Compound & Symmetry & System & Functional & Remark & Result & lab value \\
\hline
C14 ZrAl$_2$ & - & neutral carbon at an interstitial site ($\mathrm{C_{i}}$), supercell size: 36 atoms & WC & - & density of states within about 0.4 eV of the Fermi level 0.386 states/eV per atom & - \\
lead fluoride PbF$_2$ & R$\bar{3}$m, #166 & selenium dopant on a fluorine site (SeF), (111)-oriented, in-plane biaxial strain of -3%, 1 of 16 sites doped & LDA & - & net spin moment of the cell 1 μB; largest spin moment on one atom 0.498 μB & - \\
Ru & Fm$\bar{3}$m, #225 & - & LDA & - & density of states within about 0.2 eV of the Fermi level 1.105 states/eV per atom; mean Fermi velocity 6.674 10⁵ m/s & - \\
lanthanum ruthenium phosphide LaRu$_2$P$_2$ & I4/mmm, #139 & copper dopant on a ruthenium site (CuRu), 1 in every 10 substituted & SevenNet-l3i5 (machine-learned potential) & - & substitution energy 0.92 eV & - \\
silver indium iodide AgInI$_4$ & P2/m, #10 & 2D form, number of layers: 1 & PET-OMAD-S+D3(BJ) (machine-learned potential) & - & energy of formation -0.57 eV per atom & - \\
Nb2ZrTiO8 & I4/mmm & - & GGA-PBE & - & largest spin moment on one atom 0.571 μB & - \\
HfGeO$_4$(100) slab & Cmmm, #65 & 13.1 Å thin film & optB86b-vdW & - & ionization potential 8.08 eV & - \\
Ca$_3$S$_2$Se(11$\bar{2}$0) slab & P$\bar{6}$m2, #187 & 6.0 Å thin film & r²SCAN & - & ionization potential 4.53 eV & - \\
corundum-type In$_2$O$_3$(0001) slab & - & 4.9 Å thin film & SevenNet-0+D3(BJ) (machine-learned potential) & - & surface energy 1.31 J/m² & - \\
trigonal Mg4AsBr3Cl2 & P31m, No. 157 & - & r²SCAN & - & lattice constant a 7.494 Å; lattice constant c 5.430 Å & - \\
WSBr(001) slab & F$\bar{4}$3m, #216 & 10.1 Å thin film & GGA-PBE & - & surface energy 0.25 J/m² & - \\
Pb$_3$SiGe$_2$Cl$_{18}$ & R32, #155 & - & MACE-MPA-0+D3(BJ) (machine-learned potential) & - & highest zone-centre vibration of the computed cell 359.6 cm⁻¹ & - \\
aluminum trichloride & - & neutral V(Al) in a sheet, 32-atom cell & GGA-PBEsol & - & net spin moment of the cell 1 μB; largest spin moment on one atom 0.375 μB & - \\
Sc$_3$BIn & R$\bar{3}$m, #166 & carbon dopant on a boron site (CB), 1 in every 7 substituted & r²SCAN & - & lattice constant a 6.592 Å; lattice constant c 8.067 Å; mean distance from the doped site to its 6 nearest neighbours 2.284 Å; change in volume per atom -1.323 % & - \\
orthorhombic AgCuAs2Te2 & Pmn2_1, No. 31 & - & rSCAN & - & density of states within about 0.4 eV of the Fermi level 0.226 states/eV per atom & - \\
Th2S3-type Ti$_2$O$_3$ & - & - & GGA-PBEsol & doubtful: it includes the strain energy of another functional's geometry & energy of formation -3.05 eV per atom & Ti2O3 (β, R-3c): formation enthalpy -3.1526 eV/atom (298 K) \\
face-centered cubic Ir(001) slab & - & 7.7 Å thin film & PET-MAD-S 1.6 (machine-learned potential) & - & surface energy 3.03 J/m² & - \\
In2Ga2Te2SeS & Cm & - & MACE-MPA-0+D3(BJ) (machine-learned potential) & - & energy of formation -0.43 eV per atom & - \\
WMoS4 & R3m & - & PBE+D3(BJ) & - & calculated widest gap near the Fermi level 0.821 eV; calculated gap between filled and empty levels 0.821 eV & Mo0.5W0.5S2 (R3m): optical gap 1.87 eV (nanostructure, 1 layer, 295 K, reflectance contrast) \\
ordered FeGa$_{1.5}$Al$_{1.5}$ & P2/m, #10 & neutral gallium vacancy (VGa) (site 1 of 3), 32-atom supercell, elemental reference states & MACE-MPA-0 (machine-learned potential) & - & defect formation energy 1.85 eV & - \\
ordered Mg$_{0.5}$Cd$_{0.5}$S(11$\bar{2}$0) slab & R3m, #160 & 6.1 Å thin film & LDA & - & electron affinity 3.93 eV & - \\
ordered Ta$_{0.5}$Nb$_{0.5}$C(110) slab & P4/mmm, #123 & 6.6 Å thin film & GGA-PBEsol & - & work function 3.64 eV & - \\
Al$_2$Cu intermetallic & P$\bar{3}$m1, #164 & - & PBE+D3(BJ) & - & density of states within about 0.4 eV of the Fermi level 0.253 states/eV per atom & - \\
Ru$_5$Rh$_2$ intermetallic & C2/m, #12 & (100) facet, 4.4 Å thin film & r2SCAN+SOC & - & work function 4.69 eV & - \\
P & - & substitutional antimony dopant (SbP) in a sheet, 1 in every 32 substituted & HSE06@PBE & doubtful & electron affinity 4.05 eV & - \\
CaAg & Cmcm & neutral Ag vacancy, 24-atom cell, Ag-rich & GGA-PBE & doubtful: it includes the strain energy of another functional's geometry & defect formation energy 0.72 eV & - \\
cesium indium arsenide Cs$_6$InAs$_3$ & P2$_1$/m, #11 & (010) facet, 6.5 Å thin film & HSE06@PBE & - & electron affinity 1.40 eV & - \\
2H-BaMnO$_3$ & P6$_3$/mmc, #194 & - & AM05 & doubtful: it includes the strain energy of another functional's geometry & energy of formation -2.37 eV per atom & - \\
TiSn2Se6 & C2/m & sheet, 2 layers & PBE+D3(BJ) & - & cleavage energy 0.43 J/m² & - \\
TiMo$_5$ intermetallic & P4/mmm, #123 & - & GGA-PBE & - & volume 15.8 Å³ per atom & - \\
3C-SiC & F-43m & (110) surface, 10.9 Å film, hydrogen-capped & HSE06@PBE & - & calculated band gap 2.76 eV & bulk SiC (3C, F-43m): band gap 2.36 eV (approximate) \\
15R-ZnS & R3m & - & MACE-MPA-0+D3(BJ) (machine-learned potential) & - & energy of formation -0.87 eV per atom & ZnS (phase not stated): formation enthalpy -48.5 kcal/mol, or -1.05 eV/atom (298 K) \\